DFT results

MgTlPS4 (P2_1/m, monoclinic) / r2SCAN / volume 23 Å³/atom
Rb2PmPuO6 (Fm-3m) / r2SCAN / volume 16 Å³/atom
C13H12BrN3O4 (Cc) / r2SCAN+rVV10 / volume 10 Å³/atom
C8H14N2O7 (P-1, triclinic) / r2SCAN+rVV10 / volume 8 Å³/atom
V2Rb3F7 (I4/mmm, tetragonal) / r2SCAN+U / volume 16 Å³/atom
V5Ru3 (Cmmm) / r2SCAN / volume 13 Å³/atom
IrMg3 (Pnma, orthorhombic) / r2SCAN / volume 19 Å³/atom [experiment: IrMg3 (P63/mmc): volume 18.43 Å³/atom (diffraction)]
Mg7Cu17O24 (Pmm2, orthorhombic) / r2SCAN+U / volume 10 Å³/atom
NaAgC5O5·2H2O (Pbcm, orthorhombic) / r2SCAN+rVV10 / volume 10 Å³/atom [experiment: volume 11.14 Å³/atom (293 K, diffraction)]
NiCuO2 (P6_3/mmc, hexagonal) / r2SCAN+U / volume 11 Å³/atom
Ba3Sb4 (Fdd2, orthorhombic) / r2SCAN+rVV10 / volume 40 Å³/atom
PdRhNb6 (Pm-3, cubic) / r2SCAN / volume 17 Å³/atom
BeHgTe2 (Pmc2_1, orthorhombic) / r2SCAN+rVV10 / volume 28 Å³/atom
As3SI7 (Cm, monoclinic) / r2SCAN+rVV10 / volume 35 Å³/atom
CaPdAsO6 (P312) / r2SCAN / volume 12 Å³/atom
Ni15O16 (R-3m, rhombohedral) / r2SCAN+U / volume 9 Å³/atom